Calculated properties

Task: estimate the GGA-PBEsol result for LiFe2ZnAs2 (space group Pmma) (+2% biaxial strain in the (001) plane, other dimensions held).
Answer: density of electronic states g(E) within roughly 0.4 eV on either side of the Fermi level 0.574 states/eV per atom and average of the two in-plane principal stresses (tension taken as positive) 4.445 GPa

Task: estimate the GGA-PBE result for an ultrathin sheet of WSSe (+1.2% biaxial strain in its plane).
Answer: ΔE vs. the undeformed cell 4.378 meV atom⁻¹ and average in-plane stress (tensile positive) 1.869 N/m

Q: What does WC give for an ultrathin sheet of Pt3TeS2Se3 (+1% biaxial strain in its plane)?
A: The computed electronic band gap is 1.34 eV.

Q: What does GGA-PBEsol give for K3Br2I (space group P-6m2) (on the lattice of Tl3Br2I)?
A: The total (electronic + ionic) dielectric constant is 5.3.

Task: estimate the LDA result for TaSbSe5 (space group Pm) (at 12 GPa).
Answer: mass density 8.047 g/cm^3, mean NN distance 2.476 Å and mean first-shell distance at the Se site 2.637 Å

Q: What does vdW-DF-cx give for CsCdSb (space group P4/nmm)?
A: The volume per atom is 35.8 Å³/atom.

Task: estimate the HSE result for R8 silicon (remark: doubtful: the gap is so narrow that the bands may be crossed or inverted).
Answer: computed minimum direct energy gap 1.260 eV
In experiments on Si (phase not stated), the smallest direct gap is 3.4 eV (4 K).

Q: What does revPBE give for AuBiSSe (space group R3m) (at 3 GPa)?
A: The reciprocal of the direction-averaged inverse hole effective mass is 0.644 mₑ.

Q: What does GGA-PBEsol give for LaAu3SiAl (space group P2/m) (-4.5% uniaxial strain along [100])?
A: The computed electronic band gap is 0.00 eV.

Q: What does PET-OMat-S (machine-learned potential) give for Pd4Ni2Ge3 (space group Amm2)?
A: The formation energy per atom is -0.38 eV per atom.

Task: estimate the GGA-PBEsol result for Fe3Co (space group Cmmm) (+1.6% uniaxial strain along [100], other dimensions held).
Answer: density of electronic states g(E) within roughly 0.2 eV on either side of the Fermi level 0.845 states/eV per atom, avg. Fermi velocity v_F 3.256 10⁵ m/s, DOS spin polarization near E_F -10.04 %, max. atomic spin moment m_s 2.448 Bohr magnetons, ΔE vs. the undeformed cell 1.939 meV atom⁻¹ and applied uniaxial stress (σ > 0 for tension) 4.039 GPa

Q: What does LDA give for Ga4B2N3P3 (space group P3m1)?
A: The volume per atom is 12.7 Å³/atom.

Task: estimate the LDA result for TiPtS4 (space group P2/m).
Answer: computed electronic band gap 0.18 eV

Task: estimate the r²SCAN result for Ag2TiCrO4 (space group Imma).
Answer: computed band gap on the k-point mesh, which may exceed the true gap (0 if below 0.1 eV) 0.00 eV

Q: What does revPBE give for Li5PS4Cl2 (space group Amm2) (remark: doubtful)?
A: The electron effective mass m* is 1.56 mₑ.

Task: estimate the r²SCAN result for CaCu5 (space group P6/mmm) (+0.5% biaxial strain in the (0001) plane).
Answer: volume per atom 14.9 Å³/atom

Task: estimate the GGA-PBE result for tungsten trisulfide (WS3) (space group P6/mmm) (at 2 GPa).
Answer: density of electronic states g(E) within roughly 0.4 eV on either side of the Fermi level 0.518 states/eV per atom

Task: estimate the rev-vdW-DF2 result for SnBiGaTe4 (space group R3m).
Answer: density of electronic states g(E) within roughly 0.2 eV on either side of the Fermi level 0.363 states/eV per atom

Q: What does LDA give for Hf2SiN4 (space group Pm) (on the lattice of Ge2SiN4)?
A: The mean NN distance is 1.815 Å and the mean distance between the hafnium site and the 4 closest atoms is 1.976 Å.

Q: What does GGA-PBEsol give for PbSi2C3 (space group P3m1) (remark: doubtful: it includes the strain energy of another functional's geometry)?
A: The formation energy per atom is 0.53 eV per atom.

Q: What does GGA-PBEsol give for Na3Cl2F (space group I4/mmm)?
A: The formation energy per atom is -2.06 eV per atom.

Task: estimate the PBE0 result for thorium oxysulfide (ThOS) (space group P4/nmm).
Answer: computed electronic band gap 2.64 eV
As measured, it has a band gap of 2.22 eV (single crystal, single-crystal optical absorption).

Q: What does GGA-PBEsol give for Sc2InAlN4 (space group C2/m) (+0.8% uniaxial strain along [100])?
A: The ΔE vs. the undeformed cell is 0.777 meV atom⁻¹ and the applied uniaxial stress (σ > 0 for tension) is 2.811 GPa.

Q: What does PBE+D3(BJ) give for SbTaS2Se2 (space group P-6m2) (+0.5% uniaxial strain along [11-20])?
A: The volume per atom is 21.9 Å³/atom.